Computed values

crystal, space group, case, theory, remark, result, lab value
cubic ruthenium ditelluride, Pa-3, -, PBEsol, -, bulk modulus K 131 GPa, -
cubic Ca4S3O, Pm-3m, -, LDA, -, hole effective mass (harmonic mean over directions) 0.627 m₀, -
MgZnO2, P-4m2, +2% biaxial strain in the (100) plane, PBEsol, -, isotropic Poisson ratio (VRH) 0.338; polycrystalline longitudinal sound velocity 6.527 km/s; v_t (polycrystal) 3.229 km/s; Debye temperature derived from elastic moduli 470.2 K, -
tetragonal In4P3Sb, I-42m, -, LDA, -, polycrystalline shear modulus in the Voigt-Reuss-Hill approximation 30.73 GPa; E_VRH 79.51 GPa; C11 91.40 GPa; C12 50.62 GPa; C13 50.84 GPa, -
rhombohedral sodium bismuth sulfide, R-3m, -, HSE06@PBE, -, calculated minimum direct band gap 2.252 eV, "NaBiS2 (alloy, Fm-3m): band gap = 1.4 eV (nanostructure, optical absorption)"
trigonal GaBP2, P3m1, -, r²SCAN, -, electron effective mass m* 0.31 m₀, -
K2BrF, P4/mmm, -, PBEsol, -, bulk modulus K 19 GPa, -
rock salt lanthanum monotelluride, Fm-3m, 4.5 GPa, r²SCAN, -, N(E) within ~0.2 eV of E_F 0.622 states/eV per atom; Fermi velocity averaged over the Fermi surface 7.168 10⁵ m/s; Drude plasma energy ħω_p averaged over directions 5.263 eV; ⟨ρλ⟩ (orientational average) 13.43 10⁻¹⁶ Ω m², -
hexagonal Mo2AsP, P-6m2, -, PBE, -, ΔE_f -0.46 eV/atom, -
half-Heusler yttrium platinum antimonide, -, -, r²SCAN, -, calculated minimum direct band gap 0.444 eV, band gap = 0.16 eV (high-temperature resistivity)
D022-TiGa3, -, "(001) biaxial strain, ε = +1%", PBEsol, -, average volume per atom 15.4 A^3/atom, unstrained TiGa3 (I4/mmm): volume = 15.75 Å³/atom (diffraction)
cubic Al4AsP3, P-43m, -, B3LYP, doubtful: it includes the strain energy of another functional's geometry, "E_mix (ref. AlP and AlAs, both F-43m) 7.405 meV per atom", -
tetragonal WTa2Pt, P4/mmm, -, EAM (force field), doubtful: it relaxed to a cell whose proportions differ from the given one's by over 8%, average volume per atom 17.2 A^3/atom, -
zinc blende beryllium telluride, -, -, PBEsol, -, lattice constant a 5.612 Å; crystallographic density D_x 5.134 g cm⁻³; mean nearest-neighbor separation 2.430 Å; mean bond length at the Te site for 4-fold coordination 2.430 Å, "a = 5.626 Å (sphalerite, 298 K), density = 5.09 g/cm³"
hexagonal GeSiC2, P-6m2, "-3% strain along [1-100], no Poisson relaxation", PBE+D3(BJ), -, mean nearest-neighbor separation 1.791 Å; shortest Ge–neighbor distance in the first coordination shell 1.792 Å; largest Ge–ligand distance in the first coordination shell 1.801 Å, -
AlB2-type vanadium diboride, P6/mmm, -0.75% uniaxial deformation along [11-20], r²SCAN, without LO-TO splitting, top zone-centre optical mode 954 cm-1, -